Calculated properties

We ran DFT-r2SCAN on vacancy-ordered double perovskite Cs2PdBr6 [Fm-3m] (remark: without LO-TO splitting) and found that its highest-frequency Γ mode without LO–TO splitting is 249 cm⁻¹. In experiments on Cs2PdBr6 (Fm-3m), the highest zone-centre phonon is 255 cm⁻¹ (powder, far-infrared ATR peak).
We ran DFT-PBE on rhombohedral In$_2$GaAlSe$_6$ [No. 146] (uniaxial strain ∥ [11$\bar{2}$0]: -1.5%) and found that its energy relative to the unstrained structure is 1.121 meV/atom and its uniaxial stress (tension positive) is -0.966 GPa.
When trigonal ordered In$_{0.5}$Ga$_{0.5}$N [No. 156] (-1.5% (11$\bar{2}$0) biaxial strain) is calculated with PET-OMAD-S (machine-learned potential), the volume is 13.2 Å³/atom.
When trigonal ordered Cd$_{0.75}$Zn$_{0.25}$S [No. 156] (+1.2% (0001) biaxial strain) is calculated with DFT (LDA), the m$_h$* (harmonic average over directions) is 0.328 m₀, the energy relative to the unstrained structure is 1.935 meV/atom and the mean in-plane stress σ$_∥$ (positive = tensile) is 1.279 GPa.
We ran DFT-PBEsol on wurtzite BeTe (-0.75% (0001) biaxial strain) and found that its energy relative to the unstrained structure is 1.155 meV/atom and its mean in-plane stress σ$_∥$ (positive = tensile) is -1.136 GPa.
We ran DFT-PBEsol on Ba2CeZrO6 [P4/mmm] (+2.4% uniaxial strain along [110], other dimensions held) and found that its calculated direct gap E$_g$,dir is 2.323 eV.
We ran DFT-PBEsol on rhombohedral AlGaO$_3$ [No. 155] and found that its lowest zone-center optical phonon frequency (negative if imaginary) is 189.7 cm⁻¹, its mean high-frequency relative permittivity is 3.773, its n$_∞$ (orientational average) is 1.942 and its n$_e$ − n$_o$ is -0.026.
When 4H-ZnS (initial space group P63mc, form 2) is calculated with Stillinger-Weber (force field), the volume is 19.8 Å³/atom. When it is measured, the volume is 19.81 Å³/atom (4-layer polytype, diffraction).
We ran HSE06@PBE on wurtzite GaAs and found that its calculated direct gap E$_g$,dir is 1.213 eV. In experiments on GaAs (F-43m), the band gap is 1.43 eV (bulk).
When orthorhombic ordered Sn$_{0.75}$Ge$_{0.25}$O$_2$ [No. 71] (uniaxial strain ∥ [010]: +1.5%, transverse dimensions constant) is calculated with rigid-ion Morse (force field), the energy relative to the unstrained structure is 3.177 meV/atom and the uniaxial stress (tension positive) is 5.854 GPa.
When trigonal In$_3$Te$_2$S [No. 164] (+0.75% (0001) biaxial strain) is calculated with WC, the density of states within about 0.2 eV of the Fermi energy is 0.437 states/eV per atom.
When Ag2PdPbO4 [I-4m2] is calculated with WC, the density of states within about 0.2 eV of the Fermi energy is 0.435 states/eV per atom.